[PBEsol+D3(BJ)] Cs2NaAlBr6 in Fm-3m: mean clamped-ion dielectric constant = 3.290, isotropically averaged refractive index n(λ → ∞) = 1.814, optical anisotropy Δn (ne − no) = 0.000
[DFT (PBEsol)] ordered AuAlSe1.5Te0.5 in C2, at 4 GPa (remark: doubtful): static dielectric constant ε0 = 16.2
[r2SCAN+D3(BJ)] Cd2MgZn3O6 in P1: electron effective mass m* = 0.18 m₀
[BEEF-vdW] TiAlC2 in P4/mmm, on the lattice of HfAlC2: lowest ω_opt(Γ) (< 0 if imaginary) = 129.8 1/cm
[HSEsol+SOC] Ta6Cd3Ag in Amm2: N(E) within ~0.2 eV of EF = 0.381 states/eV per atom
[DFT-LDA] ordered Mg0.5Zn0.5Rh in Fm-3m: N(E) within ~0.2 eV of EF = 0.788 states/eV per atom, mean magnitude of the group velocity on the Fermi surface = 4.750 10⁵ m/s
[DFT (r2SCAN)] ZrPtCoZn in I-4m2: N(E) within ~0.2 eV of EF = 0.324 states/eV per atom, mean magnitude of the group velocity on the Fermi surface = 5.095 10⁵ m/s, near-EF spin polarization = 71.35 %, highest spin magnetic moment among all atomic sites = 1.455 μ_B
[hybrid DFT (HSE06)] trimagnesium dinitride (Mg3N2) in P63/mmc, -1.5% biaxial strain in the (0001) plane: strain perpendicular to the (0001) plane = 0.689 %
[hybrid DFT (HSE06)] Zr3As in Pm-3n: N(E) within ~0.2 eV of EF = 1.040 states/eV per atom, Hill-averaged shear modulus GH = 34.58 GPa, VRH-averaged elastic modulus E = 93.86 GPa, elastic modulus C11 = 209.8 GPa, elastic modulus C12 = 59.13 GPa, elastic modulus C44 = 19.29 GPa
[PET-OMat-S+D3(BJ) (machine-learned potential)] ceria (ceric oxide) in Fm-3m, +1.5% biaxial strain in the (111) plane (remark: without LO-TO splitting): highest optical phonon frequency at Γ = 420 1/cm [experimental value: unstrained CeO2 (cubic fluorite, Fm-3m): highest zone-centre phonon = 462 cm⁻¹ (powder, Raman spectroscopy)]
[DFT (PBEsol)] YCu3P in I4mm: electron-phonon resistivity at 300 K = 14.2 micro-ohm cm
[r2SCAN+rVV10] V2CrS6 in P-31m: V/N = 17.7 Å3/atom